Calculated properties

We ran r2SCAN on Co2Ni2SiGe3 (Pm, no. 6) and found that its N(E) within ~0.2 eV of EF is 0.278 states/eV per atom.
When MnFePtNi5 (Imma, no. 74) is calculated with PBEsol, the net spin moment is 1.20 Bohr magnetons per atom.
When CoNi4Si10 (R-3m, no. 166) is calculated with SevenNet-0 (machine-learned potential), the bulk modulus K is 150 GPa.
We ran PBE on TiW3Co8 (P-4m2, no. 115) and found that its N(E) within ~0.4 eV of EF is 1.541 states/eV per atom, its spin polarisation in the vicinity of the Fermi level is -9.62 % and its largest atomic spin magnetic moment is 0.345 μB.
We ran PBEsol on α-BiFeO3 (+3% equibiaxial strain in (0001), other strain components zero) (remark: doubtful) and found that its strain energy is 21.45 meV per atom.
We ran r2SCAN on TlGeI3 (R3m, no. 160) and found that its electron effective mass is 0.33 m_e.
Experiment gives unstrained NaScO2 (R-3m) a = 3.166, c = 16.27 Å (diffraction). When O3-NaScO2 (uniaxial strain ∥ [0001]: +1.2%) is calculated with PBE, the a-axis length is 3.181 angstrom, the cell length c is 16.63 angstrom, the mass density is 3.416 g/cm³, the avg. NN distance rNN is 2.231 angstrom, the smallest first-neighbour distance of oxygen is 2.151 angstrom and the maximum first-shell bond length around oxygen is 2.151 angstrom.
When Sn2SiGeO8 (Imm2, no. 44) is calculated with LDA (remark: doubtful: it includes the strain energy of another functional's geometry), the formation energy per atom is -2.25 eV per atom.